Simulation summary

Crystal; Space group; System; Method; Remark; Result; lab value
cubic Co4RuNb; F-43m; Zr_Nb, 1 in 4; PBEsol+DMFT; -; "maximum PM-phase persistent d-shell moment 0.536 μB; largest instantaneous d-electron local moment 1.740 μB"; -
tetragonal In4N2PAs; P-42m; S_P, 1 in 4; SCAN+rVV10; doubtful: it includes the strain energy of another functional's geometry; substitution energy -1.24 eV; -
cubic AlRh2Mg; Fm-3m; neutral C_i, 32-atom cell, from the pure elements; LDA; doubtful: it includes the strain energy of another functional's geometry; E_form 2.46 eV; -
monoclinic Zn2PN3; Cm; Te_Zn, 1 in 12; HSEsol; -; "computed max. energy gap near EF 2.447 eV; computed energy separation between the highest filled and lowest empty states 2.447 eV"; undoped Zn2PN3 (Cmc21): band gap 3.8 eV (powder, 295 K, diffuse reflectance)
rhombohedral ordered Mg0.5Zn0.5S0.5Se0.5; R3m; (11-20)-oriented surface, 6.0 Å film; r2SCAN; -; CBM depth below vacuum 3.08 eV; -
monoclinic Al3B2As5; Cm; neutral V_B, 30-atom cell, from the pure elements; PBEsol; -; E_form 1.37 eV; -
stishovite (SiO2); -; neutral V_Si, 24-atom cell; r2SCAN; -; "average displacement of first-nearest-neighbor atoms away from the defect site 0.116 Å; largest displacement magnitude among host-lattice atoms 0.140 Å"; -
trigonal Al4Cu5Ni; P3m1; Si_Al (site 1 of 4), 3.57% Si; PBEsol; doubtful: differences from other cells or methods may come from unequal k-meshes, smearings or other settings; density of states within about 0.4 eV of the Fermi energy 0.476 states/eV per atom; -
trigonal ordered W0.75Mo0.25Mn2; P3m1; neutral W_Mn (site 4 of 4), 36-atom cell, from the pure elements; BEEF-vdW; doubtful: it includes the strain energy of another functional's geometry; E_form 1.44 eV; -
orthorhombic Zn2MgSe2Te; Imm2; -; PET-OMat-S (machine-learned potential); -; volume 26.8 Å^3/atom; -
orthorhombic CdAg2GeS4; Pna21; -; DD-RSH-CAM; -; "computed max. energy gap near EF 2.396 eV; computed energy separation between the highest filled and lowest empty states 2.396 eV"; band gap 2.32 eV (orthorhombic, Pna2_1)
tetragonal CrTa3; P4/mmm; -; HISS+SOC; -; "density of states within about 0.2 eV of the Fermi energy 0.818 states/eV per atom; mean Fermi velocity ⟨vF⟩ 5.272 10⁵ m/s"; -